DFT results

With PBE, we obtain for Ca₂InN (Cmcm) a volume of 22.4 Å³ per atom. In the lab, it shows a volume of 22.16 Å³/atom (diffraction).
Calculations on a sheet of InCr3O4Cl4 (Pmm2) (1 layer) with rVV10 yield a net moment of 0.75 μB per atom.
With PBE, we obtain for the (100) surface of In3AsSb2 (I-4m2) (9.2 Å film) an electron affinity of 4.03 eV.
Calculations on the strontium magnesium tungstate(100) surface (I4/m) (film 11.1 angstroms in thickness) with LDA yield an ionization potential of 5.33 eV.
With PBE, we obtain for ordered In₀.₅Ga₀.₅Sb₀.₅As₀.₅ (R3m) a density of states at the Fermi level of 0.103 states/eV per atom.
Calculations on the (010) surface of NiP (Pbca) (10.3 Å film) with RPBE yield a density of states within about 0.2 eV of the Fermi level of 0.486 states/eV per atom.
With PBE+D3(BJ), we obtain for a sheet of In2SeS (R3m) (1 layer) a mean distance to the nearest neighbour of 2.594 Å, a height between the outermost atoms of 5.284 Å and a lattice constant a of 3.936 Å.
With SevenNet-0 (machine-learned potential), we obtain for the ordered TiGe₀.₅Si₁.₅(100) surface (C2) (film 4.2 angstroms in thickness) a surface energy of 1.12 J/m².